DFT results

Within PBE+D3(BJ), AuSe2NbO7 [Cmcm] is found to have a ΔHf of -1.18 eV per atom. Within MACE-MPA-0 (machine-learned potential), OsFeNi6 [C2/m] is found to have a ΔHf of 0.02 eV per atom. Within PBE, FeGaSn [Cmce] is found to have a mean atomic volume of 18.2 A^3/atom. TiNbVN3 [P-6m2] (ordering with P-6m2 symmetry, 14% of pairs unlike) was studied in PW91, where its DOS within ~0.4 eV of EF equals 0.460 states/eV per atom. Within r2SCAN, Ta3VO10 [Amm2] (biaxially strained by +0.8% in the (001) plane) is found to have a mean atomic volume of 16.4 A^3/atom. ordered Si0.5Ge0.5 [P3m1] (at p = 1 GPa) was studied in PBE0, where its computed energy band gap equals 1.68 eV. Experiment gives Si0.5Ge0.5 (alloy, amorphous) an optical gap of 1.45 eV (film, hydrogenated a-Si,Ge:H, about 50 at.% Ge, glow discharge, Tauc plot). Within r2SCAN+D3(BJ), ordered Hg0.25Zn0.75S0.5Se0.5 [P3m1] is found to have a bulk elastic modulus of 68 GPa. Within PBE, ordered PbZr0.5Ti0.5O3 [R3m] (biaxially strained by +1.6% in the (0001) plane) (remark: doubtful: it includes the strain energy of another functional's geometry) is found to have an energy difference ΔE with respect to the unstrained lattice of -2.704 meV atom⁻¹. Within r2SCAN, rock-salt HfN [Fm-3m] is found to have a mean atomic volume of 11.6 A^3/atom. When it is measured, the volume is 11.53 Å³/atom (diffraction). Within LDA, InGaAlP3 [P3m1] (shear strain of +3.6% between the [1-100] and [0001] directions) is found to have a conduction-band effective mass of 0.11 m₀. ordered In0.5Al0.5P0.5As0.5 [Pmm2] was studied in PBEsol, where its computed energy band gap equals 1.04 eV. Within rev-vdW-DF2, AsS [P63/mmc] is found to have a computed energy band gap of 0.00 eV. Experiment gives AsS (α-realgar, P21/c) a band gap of 2.4 eV. Within RPBE, SrNbO3 [Imma] (at 5 GPa) is found to have a DOS within ~0.2 eV of EF of 0.254 states/eV per atom. KYSn2O6 [P4/mmm] was studied in PBEsol, where its mean atomic volume equals 13.0 A^3/atom. ordered AlP0.5As0.5 [R3m] was studied in PBE (remark: doubtful: it includes the strain energy of another functional's geometry), where its ΔHf equals -0.55 eV per atom. scheelite SrWO4 [I41/a] (uniaxial [001] strain of +1.2%) was studied in PBEsol, where its conduction-band effective mass equals 2.90 m₀. Within PET-MAD-S 1.6 (machine-learned potential), YN [Fm-3m] (in the unit cell of ScN) is found to have a bulk elastic modulus of 408 GPa. 2H-GaSb was studied in WC, where its mean atomic volume equals 29.0 A^3/atom. Cu2Fe2AsSb [P4mm] was studied in PBE, where its computed energy band gap equals 0.00 eV. Within PBEsol, Pb2SnTi3O9 [P-3m1] is found to have a harmonic mean of the directional hole effective masses of 0.404 m₀, a shear modulus (VRH average) of 96.20 GPa, a modulus of elasticity (Hill average) of 247.0 GPa, a single-crystal elastic constant C11 of 320.3 GPa and a single-crystal elastic constant C12 of 126.3 GPa. chalcopyrite AgGaSe2 [I-42d] was studied in PBE, where its ρ_calc equals 5.407 g/cm³, its avg. NN distance rNN equals 2.514 Å, its a equals 6.048 Å, its cell length c equals 11.27 Å and its avg. NN distance at the Se site (4 neighbors) equals 2.564 Å. Measurements on it find a density of 5.71 g/cm³ (single crystal) and a = 5.985, c = 10.9 Å (chalcopyrite, 298 K). Lu2ScAlO6 [I4/m] was studied in PBEsol, where its a equals 5.354 Å, its cell length c equals 7.583 Å, its ρ_calc equals 7.913 g/cm³ and its avg. NN distance rNN equals 1.967 Å. Within HSE06@PBE, Pb2AlTaO6 [P4/mmm] is found to have a computed energy band gap of 2.91 eV. NbPt2Se4Te2 [C2/m] was studied in LDA, where its DOS within ~0.2 eV of EF equals 0.747 states/eV per atom. Within r2SCAN, ordered Hf0.5Zr0.5GeO4 [I-4] (biaxially strained by -2% in the (001) plane) is found to have a harmonic mean of the directional hole effective masses of 1.466 m₀, an energy difference ΔE with respect to the unstrained lattice of 13.85 meV atom⁻¹ and a mean in-plane stress (negative in compression) of -10.51 GPa. Within PBE0@PBE, rock-salt KF (biaxially strained by +2.4% in the (001) plane) is found to have a computed energy band gap of 8.93 eV. In experiments on unstrained KF (Fm-3m), the band gap is 10.8 eV. Within PBE, L10 NiFe [P4/mmm] is found to have a ΔHf of -0.07 eV per atom. Within HSEsol, SnSeS [P1] (biaxially strained by +0.5% in the (001) plane) is found to have a computed energy band gap of 1.31 eV. In experiments on SnSeS (alloy, P-3m1), the band gap is 1.59 eV (nanostructure, diffuse reflectance). Mn2HgSi [P4/mmm] was studied in r2SCAN (remark: doubtful: it includes the strain energy of another functional's geometry), where its ΔHf equals 0.04 eV per atom. ordered Mg0.5Zn0.5O [P4/mmm] was studied in HSE06@PBE, where its computed energy band gap equals 3.51 eV. Experiment gives Mg0.5Zn0.5O (alloy) a band gap of 4.5 eV (film). Within r2SCAN, WMoS2Te2 [P-6m2] (remark: doubtful: it includes the strain energy of another functional's geometry) is found to have a ΔHf of -0.43 eV per atom. Within r2SCAN, B2NSb [P3m1] is found to have a DOS within ~0.2 eV of EF of 0.213 states/eV per atom and a mean magnitude of the group velocity on the Fermi surface of 4.159 10⁵ m/s.